Calculated properties

According to r²SCAN, cubic Mo3Ni (Pm-3n, No. 223) has a dimensionless electron–phonon coupling λel-ph of 1.178 and an electron mean free path λ (300 K) of 1.770 nm.
According to r²SCAN, YRhZn (Cmcm) has a dimensionless electron–phonon coupling λel-ph of 0.363 and an electron mean free path λ (300 K) of 6.760 nm.
According to r²SCAN, orthorhombic Nb2W2CN3 (Pmm2, No. 25) has a dimensionless electron–phonon coupling λel-ph of 0.729 and an electron mean free path λ (300 K) of 3.425 nm.
According to r²SCAN, tetragonal YNi2B2C (I4/mmm, No. 139) (+1.2% biaxial strain in the (100) plane) has a dimensionless electron–phonon coupling λel-ph of 0.948 and an electron mean free path λ (300 K) of 3.190 nm.
At the GGA-PBEsol level, Pd7Al (Fm-3m) (on the lattice of Ag7Al) shows a dimensionless electron–phonon coupling λel-ph of 0.485 and an electron mean free path λ (300 K) of 3.473 nm.
At the GGA-PBEsol level, AlB2-type TiB2 (P6/mmm) shows a dimensionless electron–phonon coupling λel-ph of 0.115 and an electron mean free path λ (300 K) of 40.69 nm.
At the r²SCAN level, cubic RuPdGa2 (Fm-3m, No. 225) shows a dimensionless electron–phonon coupling λel-ph of 0.358 and an electron mean free path λ (300 K) of 10.75 nm.
At the r²SCAN level, monoclinic Y4SiSeS2 (P2/m, No. 10) shows a dimensionless electron–phonon coupling λel-ph of 0.317 and an electron mean free path λ (300 K) of 8.874 nm.
At the GGA-PBEsol level, full-Heusler LiRhGa2 (remark: doubtful: two programs disagree under PBEsol) shows a dimensionless electron–phonon coupling λel-ph of 0.742. Measurements on LiRhGa2 (Fm-3m) find an electron–phonon coupling constant of 0.52 (polycrystal, by McMillan's formula, inverted McMillan formula from Tc and the Debye temperature).
According to r²SCAN, monoclinic La2Ag3Ga (Cm, No. 8) has a dimensionless electron–phonon coupling λel-ph of 0.476 and an electron mean free path λ (300 K) of 4.191 nm.
At the GGA-PBEsol level, H-phase Ti2AlN (+3.38% shear strain between [0001] and [11-20]) shows a dimensionless electron–phonon coupling λel-ph of 0.273 and an electron mean free path λ (300 K) of 8.445 nm.
According to r²SCAN, Y2Zn3Al (Cm) has a dimensionless electron–phonon coupling λel-ph of 0.395 and an electron mean free path λ (300 K) of 5.734 nm.
At the GGA-PBEsol level, orthorhombic Mo3Al5 (Cmmm, No. 65) (on the lattice of Ta3Al5) shows a dimensionless electron–phonon coupling λel-ph of 1.030 and an electron mean free path λ (300 K) of 1.518 nm.
According to GGA-PBEsol, orthorhombic Ti3Ga (Pmmn, No. 59) has a dimensionless electron–phonon coupling λel-ph of 0.461 and an electron mean free path λ (300 K) of 2.374 nm.
According to GGA-PBEsol, orthorhombic TaW (Pmm2, No. 25) has a dimensionless electron–phonon coupling λel-ph of 0.892 and an electron mean free path λ (300 K) of 2.089 nm.
According to GGA-PBEsol, fluorite-type LuH2 (Fm-3m) has a dimensionless electron–phonon coupling λel-ph of 0.264 and an electron mean free path λ (300 K) of 12.03 nm.
At the r²SCAN level, Ti2W2CN3 (Pmm2) shows a dimensionless electron–phonon coupling λel-ph of 0.469 and an electron mean free path λ (300 K) of 4.877 nm.
According to GGA-PBEsol, orthorhombic NbVN2 (Pmm2, No. 25) (3 + 3 superlattice) (remark: doubtful) has a dimensionless electron–phonon coupling λel-ph of 0.115 and an electron mean free path λ (300 K) of 17.49 nm.
According to r²SCAN, cubic Ta2WTi (Fm-3m, No. 225) has a dimensionless electron–phonon coupling λel-ph of 1.046 and an electron mean free path λ (300 K) of 2.329 nm.
According to GGA-PBEsol, orthorhombic W2NbCN2 (Imm2, No. 44) (on the lattice of Ta2NbCN2) has a dimensionless electron–phonon coupling λel-ph of 0.462 and an electron mean free path λ (300 K) of 5.372 nm.
At the GGA-PBEsol level, PdNiSi2 (Pmn21) (on the lattice of CoNiSi2) shows a dimensionless electron–phonon coupling λel-ph of 0.360 and an electron mean free path λ (300 K) of 9.822 nm.
According to r²SCAN, A15 Zr3Sn (remark: doubtful) has a dimensionless electron–phonon coupling λel-ph of 1.125 and an electron mean free path λ (300 K) of 1.175 nm.
At the r²SCAN level, cubic ScZrRuCu (F-43m, No. 216) shows a dimensionless electron–phonon coupling λel-ph of 0.345 and an electron mean free path λ (300 K) of 6.253 nm.
At the r²SCAN level, orthorhombic PdZn3 (Cmcm, No. 63) shows a dimensionless electron–phonon coupling λel-ph of 0.476 and an electron mean free path λ (300 K) of 10.22 nm.
According to r²SCAN, V4C3 (Cmmm) has a dimensionless electron–phonon coupling λel-ph of 0.495 and an electron mean free path λ (300 K) of 3.967 nm.
At the r²SCAN level, cubic Ba2P (Fm-3m, No. 225) (remark: doubtful: two programs disagree under PBEsol) shows a dimensionless electron–phonon coupling λel-ph of 0.324.
According to r²SCAN, monoclinic TiMoGe4 (C2/m, No. 12) (on the lattice of VMoGe4) has a dimensionless electron–phonon coupling λel-ph of 0.290 and an electron mean free path λ (300 K) of 10.29 nm.
According to r²SCAN, triclinic WCu (P-1, No. 2) has a dimensionless electron–phonon coupling λel-ph of 0.525 and an electron mean free path λ (300 K) of 4.998 nm.
At the GGA-PBEsol level, BaSr (Pmmn) (remark: doubtful) shows a dimensionless electron–phonon coupling λel-ph of 0.391 and an electron mean free path λ (300 K) of 3.913 nm.
According to GGA-PBEsol, orthorhombic Ta2ZrN3 (Ima2, No. 46) (on the lattice of Ta2NbN3) has a dimensionless electron–phonon coupling λel-ph of 0.260 and an electron mean free path λ (300 K) of 9.487 nm.
At the GGA-PBEsol level, monoclinic ZrTa2W3 (P2/m, No. 10) (on the lattice of TiTa2W3) shows a dimensionless electron–phonon coupling λel-ph of 0.686 and an electron mean free path λ (300 K) of 5.587 nm.
According to r²SCAN, monoclinic Ti2TaC2 (C2/c, No. 15) has a dimensionless electron–phonon coupling λel-ph of 0.375 and an electron mean free path λ (300 K) of 6.396 nm.